crystal, symmetry, system, functional, result, experiment
orthorhombic ZnErCsTe₃, "Cmcm, No. 63", -, r2SCAN, formation energy -1.30 eV/atom, -
(101)-oriented triclinic BiK₃O₄ surface, "P1̄, No. 2", -, r2SCAN, surface energy 0.42 J/m2, -
orthorhombic Ba₅Ge₂N₆, "P2₁2₁2₁, No. 19", -, G₀W₀@r2SCAN (with r2SCAN's spin-orbit coupling added), computed least direct gap by G0W0 with spin-orbit coupling 2.74 eV; computed excess of the least direct gap over the band gap by G0W0 with spin-orbit coupling 0.07 eV, -
orthorhombic Tm₂SrS₄, "Pnma, No. 62", -, "r2SCAN, averaged at 300 K, over all directions", mean hole mass 0.94 mₑ, -
PaMnGe, C2/m, "(100) surface, no spin", r2SCAN, work function 3.66 eV, -
tetragonal ordered Hf₀.₈₇₅Zr₀.₁₂₅O₂, "I4̄m2, No. 119", -, r2SCAN, magnetic moment 0.00 μB/atom, -
orthorhombic BaNb₂O₆ (barium metaniobate), "Pmma, No. 51", "(100) surface, another cut", r2SCAN, surface energy 0.83 J/m2, -
tetragonal ordered Cd₀.₅Zn₀.₅Se, "I4̄2d, No. 122", -, HSE06, computed least direct gap 1.90 eV; computed band gap with spin-orbit coupling 1.77 eV, "Cd0.5Zn0.5Se (alloy, F-43m): band gap = 2.1 eV (experimental value quoted from Adachi's 2009 compilation)"
orthorhombic Ga₅Ru₆Ta, "Cmmm, No. 65", -, r2SCAN, density 11.37 g/cm³; energy above competing phases -3 meV/atom; cohesive energy 5.45 eV/atom; states at Fermi level 0.66 per eV per atom, -
(112̄1)-oriented hexagonal Ga₂Cu₃Ca surface, "P6/mmm, No. 191", -, r2SCAN+rVV10, surface energy 1.25 J/m2, -
orthorhombic Zr₅Sb₃, "Pnma, No. 62", -, r2SCAN+rVV10, shear modulus 48 GPa; Young's modulus 127 GPa, -
monoclinic Bi₂Pd₃Se₂, "C2/m, No. 12", -, r2SCAN, bulk modulus 59 GPa, -
Sr2Pt3, Cmce, (021) surface, r2SCAN, work function 2.18 eV, -
Ba2InO3I, P4/nmm, -, r2SCAN, formation energy -2.38 eV/atom, -
(001)-oriented tetragonal Ti₃Te₂ surface, "I4/mmm, No. 139", -, r2SCAN+D4, work function 4.10 eV, -
cubic TiMg₆O₈, "Fm3̄m, No. 225", -, HSE06, volume 10.0 Å³/atom, -
triclinic Al₇Ga₂₄SbN₃₂, "P1, No. 1", -, r2SCANh, formation energy -0.81 eV/atom, -
orthorhombic RuSn₁₁O₂₄, "Pmmm, No. 47", -, HSEsol, formation energy -1.72 eV/atom, -
monoclinic CdNaGe, "P2₁/c, No. 14", -, r2SCAN, volume 23.4 Å³/atom, -
LiSO3Cl, C2/m, -, HSE06, computed least direct gap 6.60 eV, -
tetragonal HeBa₃In₂O₆, "I4/mmm, No. 139", -, HSE06, computed least direct gap 4.05 eV; computed band gap with spin-orbit coupling 3.30 eV, -
rhombohedral GaCoLa₂O₆, "R3̄, No. 148", -, r2SCAN+rVV10, bulk modulus 202 GPa, -
monoclinic Pd₄Sr₇, "C2/m, No. 12", -, r2SCAN, formation energy -0.45 eV/atom, -
trigonal Al₇Ag₈BO₁₆, "P3̄m1, No. 164", -, HSE06, formation energy -1.84 eV/atom, -
K2Ag4S3, C2/m, -, r2SCAN+rVV10, formation energy -0.60 eV/atom, -
tetragonal ordered Mg₀.₄Hg₀.₂Cd₀.₄Se, "I4̄m2, No. 119", -, DD-r2SCANH with spin-orbit coupling, computed band gap 1.87 eV, -
tetragonal PbPd₅Sb, "P4/mmm, No. 123", -, r2SCAN, volume 17.9 Å³/atom, -
orthorhombic Rh₅BaP₂, "Immm, No. 71", -, r2SCAN, magnetic moment 0.00 μB/atom, -
cubic ordered In₁.₅Ga₀.₅O₃, "Ia3̄, No. 206", F interstitial defect, "the study of a defect (r2SCAN, against HSE06's band edges, with one trapped carrier's self-interaction removed)", "defect's formation energy in mid-gap, under the growth that favours it 1.57 eV; interstitial's formation energy in mid-gap, from its element -1.26 eV", -
rhombohedral MgSb₂Te₄, "R3̄m, No. 166", -, r2SCAN+rVV10, density 5.90 g/cm³; energy above competing phases 18 meV/atom; cohesive energy 2.84 eV/atom, -
orthorhombic GaSc₃C₃, "Pmma, No. 51", -, r2SCAN+rVV10, density 3.98 g/cm³; energy above competing phases 28 meV/atom; cohesive energy 6.13 eV/atom; states at Fermi level 0.27 per eV per atom, -
orthorhombic GaZnAgTe₃, "C222₁, No. 20", -, "a calculation of effective masses (r2SCAN on HSE06's structure, without spin-orbit coupling)", "electron mass in the lightest direction 0.10 mₑ; electron mass in the heaviest direction 0.11 mₑ; density-of-states mass of the electrons 0.09 mₑ; electrons' distance to the next band at their edge 0.93 eV; electrons' least distance to the next band, among the states near their edge 0.85 eV; distance from the electrons' edge to the other spin's 0.00 eV", -